Formula & Symmetry & System & Method & Remark & Result & measured \\
\hline
CuAu$_2$Sn$_4$ intermetallic & C2/m & - & MACE-MPA-0 (machine-learned potential) & - & bulk modulus B$_0$ 58 GPa & - \\
YFe2CoC & P4/mmm & - & PBEsol & - & spin polarization near the Fermi level -45.24 %; maximum local spin moment 0.872 Bohr magnetons & - \\
Pb$_4$SnCGe$_4$ & I$\bar{4}$m2 & - & SevenNet-l3i5 (machine-learned potential) & - & G$_{VRH}$ 10.64 GPa; Young's modulus E in the Hill approximation 29.81 GPa; single-crystal elastic constant C11 68.25 GPa; single-crystal elastic constant C12 43.24 GPa; single-crystal elastic constant C13 42.13 GPa; single-crystal elastic constant C33 62.20 GPa & - \\
Zr$_3$NbIn$_2$C$_2$ (zirconium niobium indium carbide) & P3m1 & - & WC & doubtful: it includes the strain energy of another functional's geometry & formation enthalpy -0.7 eV per atom & - \\
CoNiAl4O8 & F-43m & - & MACE-MPA-0 (machine-learned potential) & not the ground state & cell volume per atom 10 Å³ per atom & - \\
NbIr$_4$Al intermetallic & F$\bar{4}$3m & - & PBEsol+DMFT & - & maximum dynamically screened moment of a d shell in the paramagnetic state 0.067 Bohr magnetons; largest unscreened (instantaneous) d-shell local moment 1.747 Bohr magnetons; mass enhancement m*/m 1.023 & - \\
Na2UO3 & C2/m & - & MACE-MPA-0+D3(BJ) (machine-learned potential) & without LO-TO splitting & highest-frequency Γ mode without LO–TO splitting 482 cm⁻¹ & - \\
MoTeSe & Pmn2$_1$ & - & PBEsol & without LO-TO splitting & highest-frequency Γ mode without LO–TO splitting 247 cm⁻¹ & - \\
Sr5N2Se2 & C2/m & - & MACE-MPA-0 (machine-learned potential) & - & cell volume per atom 27 Å³ per atom & - \\
Zr$_3$O (zirconium oxide) & R$\bar{3}$c & ε_[11$\bar{2}$0] = +1.5%, uniaxial & HSE06 & - & N(E) within ~0.2 eV of E$_F$ 0.264 states/eV per atom; elastic strain energy 2.078 meV/atom; axial stress under uniaxial loading (tensile positive) 2.534 GPa & - \\
Ba$_2$OsP$_2$ (barium osmium phosphide) & I4/mmm & - & r²SCAN & - & cell volume per atom 31 Å³ per atom & - \\
ordered PbMg$_{0.5}$Zn$_{0.5}$Te$_2$ & Pm & - & HSE06 & - & formation enthalpy -0.5 eV per atom & - \\
nevskite (BiSe) & P$\bar{3}$m1 & ε_[1$\bar{1}$00] = -0.75%, uniaxial & r²SCAN+D3(BJ) & - & theoretical E$_{gap}$ 0.0 eV & - \\
AgTaO3 & C2/m & at 1.5 GPa & HSE06 & - & theoretical E$_{gap}$ 3.3 eV & - \\
Ca$_2$Cu$_3$AlGe$_4$ (calcium copper aluminum germanide) & P$\bar{4}$m2 & - & LDA & - & theoretical E$_{gap}$ 0.0 eV & - \\
Ti$_2$P (titanium phosphide) & Pnma & lattice parameters set to V$_2$P values & AM05 & - & theoretical E$_{gap}$ 0.0 eV & - \\
HfZrIr2Co2Cd2 & P-4m2 & on the lattice of HfZrIr2Co2In2 & HSE06 & - & N(E) within ~0.2 eV of E$_F$ 0.134 states/eV per atom & - \\
famatinite-type Cu$_3$SbSe$_4$ & - & ε_[001] = -1%, uniaxial & r²SCAN & - & cell volume per atom 23 Å³ per atom & unstrained Cu3SbSe4 (I-42m): volume 22.59 Å³/atom (diffraction) \\
LiICl$_2$ & P6$_3$/mmc & - & HSE06 & - & electron band mass 0.53 m_e & - \\
CsAlS$_2$ (cesium aluminum sulfide) & C2/c & - & HSE06 & - & electron band mass 0.33 m_e & - \\
SO3 & P21/c & +1% uniaxial strain along [001] & r²SCAN+D3(BJ) & - & theoretical E$_{gap}$ 6.2 eV & - \\
CoPtPdNi$_5$ intermetallic & P4/mmm & uniaxial [110] strain of +1%, laterally clamped & SevenNet-l3i5 (machine-learned potential) & - & elastic strain energy 1.112 meV/atom; axial stress under uniaxial loading (tensile positive) 2.880 GPa & - \\
ordered Ga$_{0.8}$Al$_{0.2}$As$_{0.6}$Sb$_{0.4}$ & Imm2 & (100)-plane biaxial strain: -0.75% & HSE06 & - & cell volume per atom 25 Å³ per atom & - \\
Al$_2$BaGeO$_6$ & R$\bar{3}$ & - & DD-r²SCANH & - & theoretical E$_{gap}$ 7.2 eV & - \\
ordered Ag$_2$Si$_{0.5}$Ge$_{0.5}$SeTe$_2$ & Cm & - & PET-MAD-S 1.6 (machine-learned potential) & - & formation enthalpy -0.1 eV per atom & - \\
Sc$_2$In intermetallic & I4/mmm & - & PBEsol & - & cell volume per atom 22 Å³ per atom & - \\
ZnGeP$_2$ & Aem2 & - & PET-OMat-S (machine-learned potential) & - & formation enthalpy -0.2 eV per atom & ZnGeP2 (I-42d): formation enthalpy -96.7 kJ/mol \\
ordered Cs$_{0.5}$K$_{0.5}$ZnAs & P$\bar{3}$m1 & - & BLYP & without LO-TO splitting & highest-frequency Γ mode without LO–TO splitting 214 cm⁻¹ & - \\
Mg$_2$La$_3$YO$_8$ (magnesium lanthanum yttrium oxide) & Amm2 & - & PBEsol & - & formation enthalpy -3.2 eV per atom & - \\
Sc$_2$MnGa intermetallic & P4/mmm & - & MACE-MPA-0 (machine-learned potential) & - & G$_{VRH}$ 43.84 GPa; Young's modulus E in the Hill approximation 104.0 GPa; single-crystal elastic constant C11 88.48 GPa; single-crystal elastic constant C12 30.50 GPa; single-crystal elastic constant C13 39.06 GPa; single-crystal elastic constant C33 105.4 GPa & - \\
NaMnO2 & P-1 & on the lattice of AgMnO2 & HSE06 & - & magnetic moment per atom 0.0 μB per atom & - \\
ordered Cd$_{0.25}$Hg$_{0.75}$S$_{0.25}$Te$_{0.75}$ & Pmm2 & - & PET-OMAD-S (machine-learned potential) & - & G$_{VRH}$ 11.18 GPa; Young's modulus E in the Hill approximation 30.88 GPa; isotropic Poisson ratio (VRH) 0.381; speed of sound (longitudinal, polycrystalline) 2.816 km s⁻¹; transverse elastic wave velocity in the polycrystal 1.234 km s⁻¹; Θ$_D$ (elastic) 130.8 K & - \\